Q: What does LDA give for a Nb atom occupying a Pt lattice site in tetragonal PtS (substitution level 1/16)?
A: The computed energy separation between the highest filled and lowest empty states is 0.000 eV.

Task: estimate the r²SCAN result for a Cd atom occupying an Al lattice site in CaGa3Al (I4mm, No. 107) (substitution level 1/9).
Answer: D(E) averaged from about 0.4 eV below to about 0.4 eV above EF 0.232 states/eV per atom

Q: What does r²SCAN give for the (001) surface of FePd5Cu6 (Immm) (5.7 Å film) (remark: doubtful: it includes the strain energy of another functional's geometry)?
A: The γ_surf is 1.6 J/m2.

Q: What does HISS give for a (001)-oriented AuBi surface (Fddd, No. 70) (slab thickness = 11.6 Å)?
A: The computed energy band gap is 0.0 eV.

Q: What does PBEsol give for a (10-10)-oriented YCuZn surface (P-62m, No. 189) (slab thickness = 12.2 Å)?
A: The γ_surf is 1.6 J/m2.

Q: What does HSE06 give for a P atom occupying a Se lattice site (3-fold site) in V2Se3 (P2_1/m, No. 11) (substitution level 1/18) (remark: doubtful: the cell isn't fully relaxed)?
A: The D(E) averaged from about 0.4 eV below to about 0.4 eV above EF is 0.331 states/eV per atom.

Task: estimate the HSE06 result for InGa6P3As4 (P1, No. 1).
Answer: computed width of the largest electronic gap close to EF 1.599 eV and computed energy separation between the highest filled and lowest empty states 1.599 eV

Q: What does PBEsol give for a neutral Co vacancy in FeCoPt2 (Cm) (36-atom cell)?
A: The D(E) averaged from about 0.4 eV below to about 0.4 eV above EF is 1.000 states/eV per atom, the spin polarisation near the Fermi level is -41.39 % and the maximum local spin moment is 2.981 Bohr magnetons.

Q: What does HISS give for MgCe (Pm-3m, No. 221)?
A: The D(E) averaged from about 0.2 eV below to about 0.2 eV above EF is 2.082 states/eV per atom.

Q: What does PBEsol give for Ag substituting for Au in Nb3Au2 (I4/mmm) (1 in 10)?
A: The D(E) averaged from about 0.4 eV below to about 0.4 eV above EF is 0.649 states/eV per atom.

Task: estimate the HSE06 result for a (110)-oriented orthorhombic LaTaO4 surface (slab thickness = 11.4 Å).
Answer: computed energy band gap 5.6 eV

Q: What does HSE06 give for an Ag atom occupying an Au lattice site in AuCu2In (I-4m2, No. 119) (substitution level 1/9)?
A: The D(E) averaged from about 0.4 eV below to about 0.4 eV above EF is 0.240 states/eV per atom.

Task: estimate the r²SCAN result for a (110)-oriented Ta2WAl surface (P4/mmm, No. 123) (slab thickness = 4.7 Å).
Answer: D(E) averaged from about 0.2 eV below to about 0.2 eV above EF 0.824 states/eV per atom

Task: estimate the MACE-MPA-0 (machine-learned potential) result for a (010)-oriented MnCo2 surface (Cmcm, No. 63) (slab thickness = 6.3 Å).
Answer: γ_surf 2.2 J/m2

Q: What does r²SCAN give for a neutral Te vacancy in NiCuTe (F-43m) (24-atom cell)?
A: The mean outward displacement of first-shell atoms from the defect site is 0.080 angstrom and the largest displacement magnitude among host-lattice atoms is 0.095 angstrom.

Q: What does LDA give for a free-standing 2D crystal of rhombohedral CrCl3 (layer count 2)?
A: The valence band maximum below the vacuum level is 6.6 eV.

Q: What does r²SCAN give for Sc3Ru2Ga (P4/mmm, No. 123)?
A: The bulk modulus K is 124 GPa.

Q: What does r²SCAN give for a Cl atom occupying an O lattice site (site 1 of 2) in CrPO4F (C2/c, No. 15) (substitution level 1/16)?
A: The cell spin magnetic moment is 9 Bohr magnetons and the maximum local spin moment is 2.107 Bohr magnetons.

Q: What does PBEsol give for Rb2K2Mg4BiSb3 (I4mm, No. 107) (remark: doubtful)?
A: The directionally averaged hole effective mass (harmonic mean) is 0.471 m_0.

Q: What does PBEsol give for a (110)-oriented AuAg4Zn4 surface (I4/mmm, No. 139) (slab thickness = 18.6 Å)?
A: The γ_surf is 1.1 J/m2.

Q: What does r²SCAN+D3(BJ)-ATM+SOC give for an In atom occupying a Pd lattice site (site 4 of 4) in Y2ZrPd9 (P4/mmm, No. 123) (substitution level 1/18) (remark: doubtful: it includes the strain energy of another functional's geometry)?
A: The ΔE_sub is 0.4 eV.

Task: estimate the HSEsol result for a (11-20)-oriented V2AlN surface (P6_3/mmc, No. 194) (slab thickness = 4.3 Å).
Answer: computed energy band gap 0.0 eV

Q: What does PBEsol give for Ca2Cr3O8 (C2/m, No. 12)?
A: The minimum atomic pair distance r_min is 1.846 angstrom.

Task: estimate the r²SCAN result for Hf2Co7NiGa6 (Fmm2, No. 42).
Answer: ΔHf -0.3 eV atom⁻¹

Task: estimate the LDA result for a (100)-oriented Pd2InSb surface (P2_1/c, No. 14) (slab thickness = 7.9 Å) (remark: doubtful: it includes the strain energy of another functional's geometry).
Answer: γ_surf 1.3 J/m2

Q: What does r²SCAN+SOC give for a (010)-oriented Na6CdGe2 surface (C2/m, No. 12) (slab thickness = 10.4 Å)?
A: The D(E) averaged from about 0.2 eV below to about 0.2 eV above EF is 0.207 states/eV per atom.

Q: What does PBEsol give for a (010)-oriented TiIrGe surface (Pnma, No. 62) (slab thickness = 7.9 Å)?
A: The γ_surf is 2.1 J/m2.

Task: estimate the HLE17 result for a neutral La vacancy in Mg6La2Si3 (P31m) (66-atom cell).
Answer: D(E) averaged from about 0.4 eV below to about 0.4 eV above EF 0.698 states/eV per atom

Q: What does HISS give for a (010)-oriented AuGaS2 surface (Cc, No. 9) (slab thickness = 12.6 Å)?
A: The computed direct gap Eg,dir is 2.967 eV.

Task: estimate the optB86b-vdW result for Ti2Al3 (I4/mmm, No. 139).
Answer: D(E) averaged from about 0.2 eV below to about 0.2 eV above EF 0.859 states/eV per atom

When bulk NaOsO3 (Pnma) is measured, the band gap is 0.1 eV (extrapolated to 0 K, by optical conductivity).
Q: What does HSE06 give for the (100) surface of NaOsO3 (Pnma) (8.0 Å film)?
A: The computed energy band gap is 0.0 eV.

Q: What does DD-PBE0 give for Fr2NbSeBr5 (I4mm)?
A: The computed width of the largest electronic gap close to EF is 3.245 eV and the computed energy separation between the highest filled and lowest empty states is 3.245 eV.